First-principles data

Co [Fm-3m] by r²SCAN+rVV10 → density 9.12 g/cm³, energy above competing phases 5 meV/atom, cohesive energy 4.99 eV/atom, states at Fermi level 0.62 per eV per atom [expt.: density 8.8 g/cm³ (fcc, 298 K), cohesive energy 440 kJ/mol (fcc, heat of atomization at 298 K)]
Ba3PdZn2 [Pnma], (102) face by DFT-r2SCAN → surface energy 0.41 J/m²
Cr2NiS4 [C2/m] by DFT-HSE06 → calculated band gap 1.59 eV
Sm10Te19 [P4_2/n] by r²SCAN+rVV10 → density 7.43 g/cm³, energy above competing phases -12 meV/atom
Cd2OS [I-42d] by DFT-r2SCAN → formation energy -0.96 eV per atom
M′-type NdO4Ta by DFT-HSE06 (remark: 4f levels left out) → calculated least direct gap 5.98 eV, calculated band gap with spin-orbit coupling 5.57 eV
CaH [P4/nmm] by rev-vdW-DF2 → formation energy -0.46 eV per atom
In3Ga5O12 [Ia-3d], interstitial As by r²SCAN, against HSE06's band edges → defect's deepest level, from the nearer band edge 1.63 eV
GdSbTe3 [R3m] by r²SCAN+rVV10 → bulk modulus 31 GPa
Bi4Cu4O32SW7 [P1] by DFT-r2SCAN → formation energy -1.77 eV per atom
CdHgTe2 [P-4m2] by r²SCAN+rVV10 → bulk modulus 43 GPa
O4Se3Sm4 [Amm2] by G₀W₀@r²SCAN (remark: 4f levels left out) → calculated band gap by G0W0 2.46 eV [expt.: optical gap 1.9 eV (roughly, at an unstated temperature, by diffuse reflectance)]
HfSe2 [P-3m1] by HSE06+D3 → net magnetic moment 0.00 μB per atom
FeLaO4Sr [I4mm] by r²SCAN+U → calculated least direct gap 2.62 eV
Hf2O6Ti [Pbcn], gap: HSE06, wavelength: 589, thickness: 500 by r²SCAN with independent particles and HSE06's gap, at long wavelengths → long-wave refractive index by independent particles 2.13, long-wave birefringence by independent particles 0.079
Ca2O4Ti [I4/mmm], (110) face by r²SCAN+rVV10 (remark: may be polar) → surface energy 2.89 J/m²